Computed values

Crystal & Space group & System & Theory & Remark & Calculated E$_{gap}$ [eV] & measured \\
\hline
H-type La2Si2O7 & P-1 & -0.75% uniaxial strain along [010] & HSE06 & - & 6.86 & - \\
Ga$_8$TeSe$_4$S$_3$ & #156 & - & GW (G₀W₀@r²SCAN) & - & 1.49 & - \\
I$_2$Br & #5 & uniaxial strain ∥ [100]: -0.5% & LDA & - & 0.99 & - \\
hafnium ruthenium carbide (HfRu$_3$C) & #221 & +1.6% equibiaxial strain in (110) & r2SCAN & - & 0.00 & - \\
sodium lithium molybdenum oxide (NaLi$_2$MoO$_4$) & #121 & - & HSE06 & - & 1.99 & - \\
NbFeNi & Pma2 & - & HSE06 & - & 0.00 & - \\
C$_6$H$_3$Br$_3$ & #15 & - & rVV10 & - & 2.69 & - \\
Hg$_4$Cu$_3$ intermetallic & #139 & - & HISS & doubtful: it relaxed to a cell whose proportions differ from the given one's by over 8% & 0.00 & - \\
VCu & P4/mmm & on the lattice of VNi & r2SCAN & - & 0.00 & - \\
potassium cobalt telluride (K$_2$CoTe$_2$) & #72 & nonmagnetic calculation & HSE06 & - & 0.00 & - \\
MgZnSn$_2$P$_4$O$_{16}$ & #12 & - & r2SCAN & - & 3.60 & - \\
strontium lead oxide (Sr$_2$Pb$_3$O$_8$) & #12 & - & GW (G₀W₀@PBEsol) & - & 2.27 & - \\
Ir$_2$Rh$_4$Al$_3$Cd$_3$ intermetallic & #47 & fixed Ir$_2$Rh$_4$Al$_3$Ga$_3$ cell & HSE03+SOC & - & 0.00 & - \\
strontium iron tantalum oxide (Sr$_2$FeTaO$_6$) & #123 & +2% equibiaxial strain in (001) & r2SCAN & - & 0.00 & Sr2FeTaO6 (alloy, Pnma): band gap 2.08 eV (nanostructure, diffuse reflectance) \\
NbRu2Co & Pmm2 & - & optB88-vdW & - & 0.00 & - \\
CuFeCoSnGe & #51 & 90° spin-spiral state & LDA & - & 0.00 & - \\
S$_7$O$_6$F$_{30}$ & #148 & - & r²SCAN+rVV10 & - & 3.88 & - \\
Zn2Pb4I11Br & Pm & - & DD-r²SCANH+SOC & - & 2.31 & - \\
R-Nb$_2$O$_5$ & #12 & +2% equibiaxial strain in (010) & AM05 & - & 2.56 & unstrained Nb2O5 (amorphous): band gap 3.4 eV \\
CrGa2 & P6/mmm & - & PBEsol+DMFT & - & 0.00 & - \\
Na$_2$Li$_2$HfS$_2$O$_2$ & #12 & - & TASK & - & 2.91 & - \\
K2CdTiO4 & I-4 & +1.12% shear strain between [001] and [110] & GW (G₀W₀@r²SCAN) & - & 4.66 & - \\
lanthanum aluminum silicide (La$_2$AlSi) & #38 & - & TPSS & - & 0.00 & - \\
CuSe$_2$F & #20 & - & HSE06 & - & 0.00 & - \\
cobalt palladium silicide (Co$_2$PdSi$_2$) & #127 & - & HSE06 & - & 0.00 & - \\
wolframite-type MgWO$_4$ & #13 & uniaxial ε_[010] = -1.5%, ε$_⊥$ = 0 & RS-DDH & - & 5.51 & unstrained MgWO4 (wolframite, monoclinic, P2/c): band gap 4.06 eV \\
Ag$_2$InBi$_3$ intermetallic & #38 & +1.5% equibiaxial strain in (001) & r²SCAN+rVV10 & - & 0.00 & - \\
Zr$_3$Se$_2$Te$_4$ & #164 & - & rVV10 & - & 0.00 & - \\
Ge$_2$TeS$_3$ & #5 & uniaxial strain ∥ [010]: -1% & PBEsol & - & 1.23 & - \\
Ag2ZrWO6 & R3 & - & PBEsol+U & - & 2.05 & - \\
Na$_2$Ga$_2$SeTe$_3$ & #42 & +1.2% equibiaxial strain in (010) & PBEsol & - & 0.37 & - \\
Cd3Mg2Te5 & R3m & - & LAK & - & 1.77 & Cd0.6Mg0.4Te (alloy, F-43m): band gap 2.35 eV (film, 5 K) \\